First-principles data

Ta₅B₂C₄ [P6̄m2] was studied in DFT-r2SCAN, where its computed band gap equals 0.0 eV.
Within DD-RSH-CAM with spin-orbit coupling, Rb₂MgZn₂Si₂H₁₂ [R3̄m] is found to have a computed band gap of 5.7 eV.
Na₂Sr₄Be₅Si₅ [R3m] was studied in r²SCAN+rVV10, where its computed band gap equals 0.0 eV.
MgSc₇In₂₃TcS₄₈ [R3] was studied in DFT-r2SCAN, where its computed band gap equals 1.4 eV.
Within DFT-HSE06, MgGa2O4 [R-3] is found to have a computed band gap of 4.6 eV.
Within DFT-HSE06, Sr₃Bi₂Al₂O₃ [R32] is found to have a computed band gap of 1.9 eV.
Within DFT-HSE06, InGaO₃ [R3̄] is found to have a computed band gap of 3.5 eV. When InGaO3 (β-Ga2O3 type, C2/m) is measured, the band gap is 3.3 eV (approximate).
Within r²SCANh, Sr₂₄MnNbW₆N₃₂ [Cm] (no spin) is found to have a computed band gap of 1.8 eV.
Within DFT-r2SCAN, Sr₂Hf₃N₅ [R3̄m] is found to have a computed band gap of 0.0 eV.
Co₃CuGa₄ [Im3̄m] was studied in DFT-HSE06, where its computed band gap equals 0.0 eV.
BeAl₂O₄ [Pnma] was studied in DFT-HSE06, where its computed band gap equals 8.4 eV. Experiment gives it a band gap of 9.0 eV (single crystal, 300 K, estimate from VUV reflection and luminescence excitation spectra).
Within DFT-HSE06, Y4Cd3F18 [I-43m] is found to have a computed band gap of 6.8 eV.
Within DFT-HSE06, LiSc12(NH)(NH2)5F30 [P1] is found to have a computed band gap of 4.9 eV.
Within DFT-HSE06, CoTi₃O₇ [P1̄] is found to have a computed band gap of 3.1 eV.
In₁₅SnSi₇O₃₆(PO₄) [Pm] was studied in r²SCANh, where its computed band gap equals 1.6 eV.
Within DFT-HSE06, Ti₈Ge₁₆O₄₇Se [P1] is found to have a computed band gap of 3.5 eV.
Within DFT-r2SCAN, Sr3Al10Si2 [I4/mmm] is found to have a computed band gap of 0.0 eV.
Within DFT-r2SCAN, Ti₁₅VSi₈ [P3̄m1] is found to have a computed band gap of 0.0 eV.
CsCo₄₃Ni₂ [P3̄1m] was studied in DFT-r2SCAN, where its computed band gap equals 0.0 eV.
Within DFT-HSE06, ordered Ge₀.₅Si₀.₅SbAs [P3m1] is found to have a computed band gap of 0.2 eV.
β-LiGaO₂ was studied in DFT-r2SCAN, where its computed band gap equals 4.0 eV. When it is measured, the band gap is 5.6 eV (orthorhombic).
Mn₈Sb₁₆O₃₃ [P1] was studied in r²SCAN+U, where its computed band gap equals 1.7 eV.
YRh₂B₂ [Fddd] was studied in DFT-r2SCAN, where its computed band gap equals 0.0 eV.
HfMo₂O₈ [P3̄m1] was studied in r²SCAN+rVV10, where its computed band gap equals 3.8 eV.
Within DFT-HSE06, ordered In₀.₇₅Al₀.₂₅Sb₀.₅As₀.₅ [P222₁] is found to have a computed band gap of 0.9 eV.
ZrRu6AlC2 [Fm-3m] was studied in DFT-HSE06, where its computed band gap equals 0.0 eV.
Within DD-RSH-CAM with spin-orbit coupling, kukharenkoite-(La) (Ba₂La(CO₃)₃F) is found to have a computed band gap of 9.2 eV.
Within DFT-HSE06, Sn₂W₈Se₁₃S₁₆ [P1̄] is found to have a computed band gap of 1.1 eV.
Within DFT-HSE06, Na6CrO4(O2)2 [P21/m] is found to have a computed band gap of 1.4 eV.
NaBiTeS [R3m] was studied in HSE06 with spin-orbit coupling, where its computed band gap equals 1.1 eV.
Au₁₈Al₁₇AsS₃₆ [P3̄m1] was studied in B3LYP, where its computed band gap equals 2.8 eV.
PbGd8O13 [C2/m] was studied in DFT-HSE06, where its computed band gap equals 3.1 eV.